First-principles data

compound, symmetry, experimental value, theory, ΔEf [eV per atom]
rock salt potassium chloride, -, formation enthalpy -436.5 kJ/mol (298 K), r2SCAN+rVV10, -2.3
cubic AgFeIn4O8, F-43m, -, r2SCAN+U, -1.5
KNaPtH4, Pmmm, -, r2SCANh, -0.5
3R-molybdenum ditelluride, R3m, "MoTe2 (P21/m): formation enthalpy -84 kJ/mol (powder, 298.15 K, quoted from O'Hare and Hope)", r2SCAN+rVV10, -0.3